DFT results

- F11NiRh2 (Iba2): r²SCAN+U+rVV10 local magnetic moment on Ni 1.76 μB, local magnetic moment on Rh 0.74 μB
- daubréelite (Cr2FeS4): DFT-r2SCAN local magnetic moment on Fe -3.26 μB, local magnetic moment on Cr 2.71 μB, local magnetic moment on S -0.10 μB [measured: ordered moment 3.69 μB (for Fe, at 4 K, by neutron diffraction, on a powder), ordered moment 2.9 μB (for Cr, at 4.2 K, by neutron diffraction, on a powder)]